HSE run on Sr4Sn2Sb3P (space group Cm) finished: density = 4.908 g/cm3, mean nearest-neighbor separation = 2.984 Å, a-axis lattice constant = 21.21 Å, unit-cell edge length b = 4.413 Å, unit cell dimension c = 7.115 Å, β (conventional cell) = 90.24 deg
r²SCAN run on HfTaV2Ge2 (space group Cmcm) finished: density = 10.66 g/cm3, mean nearest-neighbor separation = 2.612 Å, a-axis lattice constant = 5.172 Å, unit-cell edge length b = 14.13 Å, unit cell dimension c = 5.172 Å, average distance from Ta to its 5 nearest neighbors = 2.681 Å
r²SCAN run on Zn4InPbSi2As8 (space group Amm2) finished: density = 5.472 g/cm3, mean nearest-neighbor separation = 2.423 Å, a-axis lattice constant = 8.112 Å, unit-cell edge length b = 8.137 Å, unit cell dimension c = 11.39 Å, average distance from In to its 4 nearest neighbors = 2.636 Å
r²SCAN run on Zr6Sn2Ge (space group P-62m) finished: density = 7.159 g/cm3, mean nearest-neighbor separation = 2.880 Å, a-axis lattice constant = 7.710 Å, unit cell dimension c = 3.863 Å, average distance from Zr to its 11 nearest neighbors = 3.167 Å
r²SCAN run on TiCuGa (space group P-62m) finished: density = 6.959 g/cm3, mean nearest-neighbor separation = 2.492 Å, a-axis lattice constant = 6.307 Å, unit cell dimension c = 3.764 Å, average distance from Ti to its 15 nearest neighbors = 2.926 Å
HSE run on alpha-CaAlF5 finished: density = 2.896 g/cm3, mean nearest-neighbor separation = 1.858 Å, a-axis lattice constant = 8.754 Å, unit-cell edge length b = 6.357 Å, unit cell dimension c = 7.366 Å, β (conventional cell) = 114.9 deg; vs measured: a = 8.712, b = 6.317, c = 7.349 Å (room-temperature structure refinement, on the paper's own axes)
r²SCAN run on NbSnS3Se (space group Ima2) finished: density = 4.388 g/cm3, mean nearest-neighbor separation = 2.469 Å, a-axis lattice constant = 7.620 Å, unit-cell edge length b = 10.79 Å, unit cell dimension c = 7.118 Å, average distance from Nb to its 6 nearest neighbors = 2.517 Å
GGA-PBEsol run on KHg4BiAs2 (space group P4mm) finished: density = 9.186 g/cm3, mean nearest-neighbor separation = 2.914 Å, a-axis lattice constant = 5.281 Å, average distance from Bi to its 5 nearest neighbors = 2.949 Å, average distance from As to its 5 nearest neighbors = 2.863 Å
r²SCAN run on HfZrCo2Zn (space group Imm2) finished: density = 9.788 g/cm3, mean nearest-neighbor separation = 2.454 Å, average distance from Hf to its 15 nearest neighbors = 2.974 Å, average distance from Zr to its 15 nearest neighbors = 2.975 Å
GGA-PBEsol run on RuCo4In2Ga (space group I4mm) finished: density = 9.985 g/cm3, mean nearest-neighbor separation = 2.550 Å, a-axis lattice constant = 4.149 Å, unit cell dimension c = 24.58 Å, average distance from Ga to its 12 nearest neighbors = 2.687 Å, average distance from In to its 12 nearest neighbors = 2.729 Å
r²SCAN run on ordered GaP0.25Sb0.75 (space group P-43m) finished: density = 5.288 g/cm3, mean nearest-neighbor separation = 2.512 Å, a-axis lattice constant = 5.963 Å, average distance from Sb to its 4 nearest neighbors = 2.633 Å
GGA-PBEsol run on MgZnPbMnO6 (space group R3) finished: density = 6.858 g/cm3, mean nearest-neighbor separation = 1.953 Å, a-axis lattice constant = 5.223 Å, unit cell dimension c = 13.77 Å, average distance from Mg to its 6 nearest neighbors = 2.103 Å, average distance from Zn to its 6 nearest neighbors = 2.119 Å
GGA-PBEsol run on Mn5Fe3Co4Si4 (space group P-43m) (remark: doubtful) finished: density = 7.713 g/cm3, mean nearest-neighbor separation = 2.382 Å, a-axis lattice constant = 5.541 Å, average distance from Mn to its 8 nearest neighbors = 2.401 Å, average distance from Fe to its 8 nearest neighbors = 2.397 Å
GGA-PBEsol run on Zn4Ge4TeSe3 (space group P3m1) finished: density = 6.418 g/cm3, mean nearest-neighbor separation = 2.636 Å, a-axis lattice constant = 7.498 Å, unit cell dimension c = 4.871 Å, average distance from Te to its 6 nearest neighbors = 2.806 Å, average distance from Se to its 6 nearest neighbors = 2.698 Å
r²SCAN run on Au2CuAgIn4Te8 (space group Amm2) finished: density = 6.491 g/cm3, mean nearest-neighbor separation = 2.717 Å, a-axis lattice constant = 9.024 Å, unit-cell edge length b = 9.040 Å, unit cell dimension c = 12.83 Å, average distance from Cu to its 4 nearest neighbors = 2.596 Å
GGA-PBEsol run on ZnCdSn2Sb4 (space group I-4) finished: density = 5.737 g/cm3, mean nearest-neighbor separation = 2.703 Å, a-axis lattice constant = 6.388 Å, unit cell dimension c = 12.80 Å, average distance from Zn to its 4 nearest neighbors = 2.636 Å, average distance from Cd to its 4 nearest neighbors = 2.783 Å
GGA-PBEsol run on Rh3Ni2Pt2 (space group Cmcm) finished: density = 14.69 g/cm3, mean nearest-neighbor separation = 2.636 Å, a-axis lattice constant = 3.768 Å, unit-cell edge length b = 26.38 Å, unit cell dimension c = 3.713 Å, average distance from Ni to its 12 nearest neighbors = 2.652 Å
r²SCAN run on Zr3TaSi4C8 (space group P1) finished: density = 5.464 g/cm3, mean nearest-neighbor separation = 1.953 Å, a-axis lattice constant = 5.989 Å, unit-cell edge length b = 6.024 Å, unit cell dimension c = 6.637 Å, average distance from Ta to its 5 nearest neighbors = 2.203 Å
r²SCAN run on TaVPd2 (space group P4mm) finished: density = 12.00 g/cm3, mean nearest-neighbor separation = 2.641 Å, average distance from Ta to its 14 nearest neighbors = 2.909 Å, average distance from V to its 14 nearest neighbors = 2.878 Å
HSE run on Fr3KBrCl3 (space group Amm2) finished: density = 4.199 g/cm3, mean nearest-neighbor separation = 3.445 Å, a-axis lattice constant = 4.969 Å, unit-cell edge length b = 14.21 Å, unit cell dimension c = 10.02 Å, average distance from Br to its 6 nearest neighbors = 3.591 Å
GGA-PBEsol run on Co2Pd4NiPt (space group Pm) finished: density = 12.49 g/cm3, mean nearest-neighbor separation = 2.549 Å, average distance from Ni to its 12 nearest neighbors = 2.625 Å, average distance from Pt to its 12 nearest neighbors = 2.652 Å
GGA-PBEsol run on CrFeCo2 (space group C2/m) finished: density = 9.191 g/cm3, mean nearest-neighbor separation = 2.392 Å, a-axis lattice constant = 7.836 Å, unit-cell edge length b = 4.860 Å, unit cell dimension c = 5.792 Å, β (conventional cell) = 132.3 deg
r²SCAN+rVV10 run on Cd3SnAt8 (space group Pm) finished: density = 7.452 g/cm3, mean nearest-neighbor separation = 3.108 Å, a-axis lattice constant = 7.628 Å, unit-cell edge length b = 4.388 Å, unit cell dimension c = 14.44 Å, β (conventional cell) = 100.1 deg
r²SCAN run on In2Ga2Te3S (space group Fmm2) finished: density = 5.542 g/cm3, mean nearest-neighbor separation = 2.678 Å, a-axis lattice constant = 6.585 Å, unit-cell edge length b = 11.88 Å, unit cell dimension c = 12.01 Å, average distance from Te to its 2 nearest neighbors = 2.654 Å